Task: estimate the DFT (PBE) result for a (11$\bar{2}$0) slab of CrMoCN (space group #156) (8.4 Å thick film) (remark: doubtful).
Answer: mean nearest-neighbour distance 1.988 Å, film thickness measured between the outermost atomic centers 6.942 Å and smallest interatomic separation 1.860 Å

Q: What does DFT-LDA give for a neutral tin interstitial (Sn$_{i}$) in tin arsenide (Sn$_{4}$As$_{3}$) (space group #166) (supercell of 28 atoms, under tin-rich conditions) (remark: doubtful: it includes the strain energy of another functional's geometry)?
A: The defect formation enthalpy ΔH$_{f}$ is 1.52 eV.

Q: What does r2SCAN meta-GGA give for a cadmium-for-aluminum substitution (Cd$_{Al}$) in B1 aluminum arsenide (1 out of 16)?
A: The DOS near E$_{F}$ (about ±0.4 eV) is 0.353 states/eV per atom.

Task: estimate the rSCAN result for a neutral magnesium vacancy defect (Vac$_{Mg}$) (site 1 of 2) in magnesium zinc sulfide (Mg$_{4}$ZnS$_{5}$) (space group #12) (30 atoms per supercell, pure elements as reference) (remark: doubtful: it includes the strain energy of another functional's geometry).
Answer: defect formation enthalpy ΔH$_{f}$ 5.74 eV

Task: estimate the DFT (PBEsol) result for the (11-20) surface of BaS (space group P63/mmc) (4.4 Å film).
Answer: surface energy 0.52 J/m²

Task: estimate the rev-vdW-DF2 result for a 2D slab of CdI2-type ferrous bromide (N = 5 layers).
Answer: net magnetic moment μ 1.33 μB/atom

Q: What does PET-OMAD-S (machine-learned potential) give for a (110) slab of B2 potassium chloride (space group #221) (15.9 Å thick film)?
A: The surface energy is 0.20 J/m².
As measured, KCl (Fm-3m) has a surface energy of 0.11 J/m² (298 K).

Task: estimate the DFT (PBEsol) result for molybdenum mononitride (MoN) (space group #194).
Answer: DOS near E$_{F}$ (about ±0.2 eV) 0.399 states/eV per atom

Q: What does optB88-vdW give for tantalum diselenide (TaSe$_{2}$) (space group #194)?
A: The cell volume per atom is 22.8 Å³/atom.
When it is measured, the volume is 21.58 Å³/atom (diffraction).

Task: estimate the MACE-MPA-0 (machine-learned potential) result for titanium indium oxide (TiInO$_{3}$) (space group #161).
Answer: compression modulus 156 GPa

Task: estimate the LAK result for the (100) surface of Si5C3Ge2 (space group C2) (15.3 Å film).
Answer: computed band-gap energy 0.61 eV

Q: What does AM05 give for a neutral C interstitial in Pt3Cd (space group Pm-3m) (32-atom cell)?
A: The DOS near E$_{F}$ (about ±0.4 eV) is 0.773 states/eV per atom.

Q: What does SevenNet-l3i5 (machine-learned potential) give for a fluorine-for-oxygen substitution (F$_{O}$) (site 4 of 4) in yttrium tantalum niobium oxide (Y$_{2}$TaNbO$_{8}$) (space group #5) (1 out of 16)?
A: The substitution energy is 0.51 eV.

Task: estimate the DFT (PBEsol) result for hafnium vanadium oxide (HfVO$_{4}$) (space group #119).
Answer: cell volume per atom 12.2 Å³/atom

Q: What does DFT (PBE) give for MoSeTe (space group #186)?
A: The electron effective mass m* is 0.49 m_0.

Task: estimate the DFT (PBEsol) result for a (001) thin film of intermetallic PbBi (thickness ~13 Å, Sn replacing the outermost Pb atoms).
Answer: mean nearest-neighbour distance 3.036 Å, z$_{max}$ − z$_{min}$ of the atomic positions 10.41 Å and distance from a substituted site to the nearest host atom in the film 2.991 Å

Task: estimate the PET-OMAD-S (machine-learned potential) result for SiGe (space group #53).
Answer: cell volume per atom 21.3 Å³/atom

Task: estimate the DFT (PBEsol) result for a (0001) slab of ilmenite-type magnesium metagermanate (space group #148) (13.8 Å thick film).
Answer: surface energy 1.04 J/m²

Q: What does DFT (PBEsol) give for a (11$\bar{2}$0) slab of intermetallic Au$_{2}$CuSn$_{3}$ (space group #167) (11.1 Å thick film)?
A: The surface energy is 0.78 J/m².

Q: What does r2SCAN meta-GGA give for Si$_{12}$CN$_{15}$ (space group #143)?
A: The highest spin moment of any atom is 0.390 Bohr magnetons.

Task: estimate the r2SCAN meta-GGA result for tantalum niobium oxide (TaNb$_{3}$O$_{10}$) (space group #6).
Answer: theoretical density 4.274 g/cm³, a-axis length 5.547 Å, unit-cell parameter b 3.550 Å, unit cell dimension c 12.23 Å, angle between the a and c axes of the conventional cell 90.01 ° and Ta–neighbour distance averaged over the 5 closest atoms 1.928 Å

Q: What does PBEsol+D3(BJ) give for SnGeBi$_{4}$Se$_{8}$ (space group #8)?
A: The computed lowest direct band-gap energy E$_{dir}$ is 0.266 eV.

Task: estimate the PBE+D3 result for a 2D slab of Sb$_{2}$Se$_{2}$Te (space group #166) (N = 3 layers).
Answer: E$_{vac}$ − E$_{VBM}$ 5.00 eV

Task: estimate the DFT-LDA result for a (11$\bar{2}$0) slab of tungsten molybdenum nitride (WMoN$_{2}$) (space group #156) (4.2 Å thick film).
Answer: surface energy 2.94 J/m²